Calculated properties

Crystal & Space group & Case & measured & Functional & Remark & Result \\
\hline
delta-MoN & P63mc & under 10 GPa pressure & - & PBE & - & density of states N(E) averaged over approximately EF ± 0.4 eV 0.401 states/eV per atom \\
MgCl2 & P63/mmc & - & MgCl2 (R-3m): band gap = 7.5 eV (estimated from Cl K X-ray emission and absorption spectra) & vdW-DF-cx & - & calculated min. direct gap 3.765 eV \\
Na2CuSbO4 & P-6m2 & - & - & SevenNet-0 (machine-learned potential) & - & enthalpy of formation -1.1 eV/atom \\
B6N5P & Cm & +1% (010) biaxial strain & - & r2SCAN+D3(BJ)-ATM & - & CBM effective mass 0.45 m_0 \\
ordered Ga0.75Al0.25N & P3m1 & +2% strain applied along the [0001] axis & Ga0.75Al0.25N (alloy, P63mc): band gap = 3.95 eV (film, 106 nm, 300 K, spectroscopic ellipsometry) & HSE06@PBE & - & calculated min. direct gap 3.181 eV \\
In2GaP3 & P3m1 & - & - & GFN1-xTB (tight binding) & - & mean atomic volume 25 Å3/atom \\
NiB & Cmcm & +0.75% uniaxial strain along [001] & - & LDA & - & density of states N(E) averaged over approximately EF ± 0.2 eV 0.273 states/eV per atom; mean Fermi speed 4.948 10⁵ m/s; strain-induced change in total energy 0.353 meV/atom; axial stress under uniaxial loading (tensile positive) 2.131 GPa \\
In2NSb & R3m & - & - & LAK & - & density of states N(E) averaged over approximately EF ± 0.2 eV 0.287 states/eV per atom \\
Mg6S2Se3Te & P3m1 & - & - & LDA & without LO-TO splitting & highest phonon wavenumber at q = 0 (without LO–TO splitting) 384 cm-1 \\
ordered AlP0.5As0.5 & R3m & - & - & SevenNet-l3i5 (machine-learned potential) & - & lowest Γ-point phonon frequency excluding acoustic modes (imaginary reported as negative) 90.12 cm-1 \\
CdZnGeO4 & Imma & - & - & WC & - & enthalpy of formation -1.4 eV/atom \\
TaNb2C3 & R32 & - & - & PBEsol & - & mean atomic volume 11 Å3/atom \\
GeSb2S2Te2 & - & 2D form, biaxially strained in plane by -1.6% & - & HSE06@PBE & - & calculated band gap Eg 1.3 eV \\
Ga2AlNAs2 & Imm2 & - & - & PBEsol & - & incompressibility 93 GPa \\
ordered W0.25Mo0.75O3 & Pm & +1% strain applied along the [100] axis & - & HSE06 & - & calculated min. direct gap 3.787 eV \\
Fe2In & Cmmm & - & - & PET-OMat-S (machine-learned potential) & not the ground state & mean atomic volume 15 Å3/atom \\